Simulation summary

Formula  Space group  Functional  Elastic stiffness c33 [GPa]  Elastic stiffness c44 [GPa]  Elastic stiffness c66 [GPa]  experiment
rock-salt silver(I) bromide  Fm$\bar{3}$m  revPBE  37.8  7.6  7.6  C44 = 7.2 GPa (300 K)
cesium tetrachlorocuprate(II)  Pnma  PBE+D3  23.3  0.9  3.5  -